Simulation summary

We ran DFT (LDA) on a (010) slab of FeSb₂ (space group Pnnm, orthorhombic) (16.1 Å slab) (remark: doubtful) and found that its theoretical bandgap energy is 0.00 eV. In experiments on bulk FeSb2 (Pnnm), the band gap is 0.03 eV (single crystal, thermally activated resistivity).
When a neutral Ni-on-Ga antisite (12-fold site) in YNi4Ga6 (space group P-6m2) (33-atom cell) is calculated with HISS, the density of electronic states g(E) within roughly 0.4 eV on either side of the Fermi level is 0.296 states/eV per atom.